Calculated properties

ScYSi₃ (Pmmn, orthorhombic) by DFT (r2SCAN) -> volume per atom 19 Å³ per atom
NaNH₂ (P4₂22, tetragonal) by DFT (r2SCAN) -> volume per atom 12 Å³ per atom [measured: NaNH2 (Fddd): volume = 11.79 Å³/atom (diffraction)]
Ni₄ThP₂ (P4₂/mnm, tetragonal) by DFT (r2SCAN) -> volume per atom 14 Å³ per atom
WZrCr₂O₈ (P2, monoclinic) by DFT (r2SCAN) -> volume per atom 11 Å³ per atom
CoVTa₂B₄ (Amm2, orthorhombic) by DFT (r2SCAN) -> volume per atom 10 Å³ per atom
CrNiAs (Pnma) by DFT-PBE -> volume per atom 13 Å³ per atom [measured: CrNiAs (P-62m): volume = 13.09 Å³/atom (diffraction)]
RbTe (Pbam, orthorhombic) by DFT (r2SCAN) -> volume per atom 40 Å³ per atom
AlMo₄VC₄ (R3m, rhombohedral), NM calculation by DFT (r2SCAN) -> volume per atom 11 Å³ per atom
Rh₂CeP₂ (P4/nmm, tetragonal) by DFT (r2SCAN) -> volume per atom 16 Å³ per atom
Ag₂NaPS₄ (I4̄2m, tetragonal) by hybrid DFT (HSE06) -> volume per atom 23 Å³ per atom
TmKS₂ (R3̄m, rhombohedral) by hybrid DFT (HSE06) -> volume per atom 25 Å³ per atom [measured: volume = 24.92 Å³/atom (293 K, diffraction)]
AsHBr2 (P21) by rVV10 -> volume per atom 24 Å³ per atom
Bi₂In₆AuAg (P4mm, tetragonal) by DFT (r2SCAN) -> volume per atom 27 Å³ per atom
SnF₄ (I4₁/amd, tetragonal) by r²SCAN+rVV10 -> volume per atom 12 Å³ per atom [measured: SnF4 (I4/mmm): volume = 13.01 Å³/atom (diffraction)]
AlSrSbTe₄ (Pnma, orthorhombic) by DFT (r2SCAN) -> volume per atom 39 Å³ per atom
CuSrF₅ (C2/c, monoclinic) by DFT (r2SCAN) -> volume per atom 15 Å³ per atom